Calculated properties

We ran DFT (PBEsol) on an orthorhombic MnFeNi₂(110) slab [Pmmm, no. 47] (8.0 Å film) (remark: not the ground state) and found that its average nearest-neighbour interatomic distance is 2.414 angstrom, its separation of the film's two opposite outermost atomic planes is 6.561 angstrom and its minimum distance between any two atoms is 2.389 angstrom. When orthorhombic ordered Hf₀.₈Zr₀.₂N [Immm, no. 71] is calculated with r2SCAN meta-GGA, the calculated electronic band gap is 0.0 eV. When trigonal C₂Si [P3m1, no. 156] is calculated with HSE03, the calculated lowest direct bandgap is 3.737 eV. When a tetragonal NaMnP(100) slab [P4/nmm, no. 129] (3.8 Å film) is calculated with PET-OMat-S (machine-learned potential), the E_surf is 0.9 J m⁻². We ran DFT (PBEsol) on orthorhombic Ti₂TaVGe₄Si₄ [C222, no. 21] and found that its density of electronic states g(E) within roughly 0.4 eV on either side of the Fermi level is 0.344 states/eV per atom and its enthalpy of mixing ΔH_mix from the F222 end members TiTaGe₂Si₂ and TiVGe₂Si₂ is 1.424 meV/atom. When a nanosheet of BaCaBi₂S₄F₂ is calculated with DFT (PBEsol) (remark: doubtful: it includes the strain energy of another functional's geometry), the alloy formation energy referenced to the corresponding CaBiS₂F and BaBiS₂F sheets is 13.47 meV/atom. When a tetragonal ordered Sn₀.₅Si₀.₅O₂(001) slab [P4̄2₁m, no. 113] (11.9 Å film) is calculated with DFT-LDA, the workfunction is 5.4 eV. When the (11-20) surface of CdZnO2 [R3m] (6.9 Å film) is calculated with PET-OMat-S (machine-learned potential), the E_surf is 0.6 J m⁻². When a nanosheet of monoclinic Bi₃SbSeTe₅ [Cm, no. 8] (1 layer) is calculated with HSEsol, the calculated electronic band gap is 1.2 eV. When trigonal HfMoCN [P3m1, no. 156] is calculated with DFT (PBE), the density of electronic states g(E) within roughly 0.2 eV on either side of the Fermi level is 0.355 states/eV per atom and the average Fermi velocity is 3.575 10⁵ m/s. When an orthorhombic Rh₃Te₂(100) slab [Cmcm, no. 63] (3.7 Å film) is calculated with DFT (PBE) (remark: doubtful: it includes the strain energy of another functional's geometry), the E_surf is 0.4 J m⁻². We ran DFT (PBE) on marcasite-type FeSe2 [Pnnm] (remark: doubtful) and found that its a is 4.804 angstrom, its unit cell dimension b is 5.780 angstrom and its lattice parameter c is 3.600 angstrom. When FeSe2 (Pnnm) is measured, a = 4.788, b = 5.778, c = 3.582 Å (198 K, diffraction, on the paper's own axes). When trigonal PbSiC₂ [P3m1, no. 156] is calculated with DFT (PBEsol), the a is 3.392 angstrom and the lattice parameter c is 16.89 angstrom. When a monoclinic Cd₂V₂O₇(110) slab [C2/m, no. 12] (10.9 Å film) is calculated with DFT (PBEsol), the E_surf is 0.5 J m⁻². When CuPt-type In₀.₅Al₀.₅P is calculated with HSE06 hybrid DFT, the calculated lowest direct bandgap is 2.272 eV. Experimentally, In0.5Al0.5P (alloy, F-43m) has a smallest direct gap of 2.61 eV (film, 6e+17 carriers per cm³, p-type cladding layer in laser structure, photoreflectance). When tetragonal NbCo₂ [I4₁/amd, no. 141] is calculated with DFT (PBEsol), the density of electronic states g(E) within roughly 0.4 eV on either side of the Fermi level is 1.580 states/eV per atom.